Within rev-vdW-DF2, ordered HfS1.5Te0.5 (P3m1, #156) is found to have a volume of 24 Å³/atom. TaNaLi2Se2S2 (Fmm2, #42) was studied in GGA-PBEsol, where its volume equals 24 Å³/atom. BaIr2In9 (P6/mmm) was studied in MACE-MPA-0 (machine-learned potential), where its volume equals 25 Å³/atom. Experimentally, BaIr2In9 (P6/mmm) has a volume of 24.16 Å³/atom (293 K, diffraction). Within GGA-PBEsol, Ni7Fe6V (P4/mmm, #123) is found to have a density of 8.722 g/cm³, a mean distance to the nearest neighbour of 2.468 Å, a lattice constant a of 2.468 Å, a lattice constant c of 24.91 Å and a mean distance from the V site to its 12 nearest neighbours of 2.518 Å. Within DD-r2SCANH, LaAsO4 (I41/amd) is found to have a calculated band gap of 7.5 eV. Within optB86b-vdW, UAsSe (P4/nmm, #129) is found to have a density of states within about 0.2 eV of the Fermi level of 1.925 states/eV per atom, a spin polarisation near the Fermi level of 86.53 % and a largest spin moment on one atom of 2.237 μB. Measurements on it find an ordered moment of 1.36 μB (for U, neutron diffraction). HgSn2SeTe2 (I4/mmm, #139) (on the lattice of Pb2HgSeTe2) was studied in GGA-PBEsol, where its density of states within about 0.2 eV of the Fermi level equals 0.248 states/eV per atom. Within GGA-PBEsol, Pb2HfMgO6 (F-43m, #216) is found to have a median energy of the optical transitions of 5.749 eV.